Simulation summary

Compound & Space group & Case & lab value & Method & Result \\
\hline
Co$_{4}$Pt$_{5}$Cu & P4/mmm, #123 & biaxially strained by +3% in the (001) plane & - & MACE-MPA-0 (machine-learned potential) & mean atomic volume 13.9 Å³ per atom \\
AuGeSb & P2$_{1}$3, #198 & fixed AuSnSb cell & - & GGA-PBEsol & avg. NN distance r$_{NN}$ 2.717 Å; mean Ge-site bond distance (CN = 4) 2.711 Å \\
tetrafluorogermane & C2/c, #15 & biaxially strained by +3% in the (010) plane, cell otherwise fixed & - & GAM & calculated smallest direct gap 5.971 eV \\
Ir$_{3}$Ni$_{3}$Cu & Cm, #8 & - & - & HSE & calculated energy band gap 0.00 eV \\
Mn2GeBr6 & C2/m & - & - & r2SCAN+rVV10 & a 16.82 Å; b-axis length 3.882 Å; unit-cell parameter c 7.761 Å; density ρ 4.437 g/cm^3; avg. NN distance r$_{NN}$ 2.697 Å; angle between the a and c axes of the conventional cell 102.2 deg \\
cadmium metastannate & R-3c, #167 & biaxially strained by -1% in the (0001) plane & unstrained CdSnO3 (Pnma): band gap 3.0 eV (powder) & WC & calculated energy band gap 0.85 eV \\
copper dichloride & - & two-dimensional (2D) nanosheet & - & DFT-LDA & total magnetic moment per atom 0.00 μB per atom \\
HfMoSi & Pnma & - & - & PET-OMat-S (machine-learned potential) & mean atomic volume 16.6 Å³ per atom \\
TaCoAg & Cmcm, #63 & +1.6% strain along [010], no Poisson relaxation & - & GGA-PBEsol & calculated energy band gap 0.00 eV \\
ZrMoSi$_{2}$C$_{4}$ & P3m1, #156 & P3m1 ordering, 30% unlike pairs & - & r²SCAN & mean atomic volume 12.4 Å³ per atom \\
Mo$_{2}$SSe$_{3}$ & Pmn2$_{1}$, #31 & - & - & rev-vdW-DF2 & formation enthalpy -0.66 eV/atom \\
V$_{2}$Fe$_{3}$Sn$_{3}$ & Pmmm, #47 & - & - & PBEsol+DMFT & maximum PM-phase persistent d-shell moment 1.907 μB; maximum short-time (τ = 0) d-shell moment 2.319 μB; quasiparticle mass renormalization 3.642 \\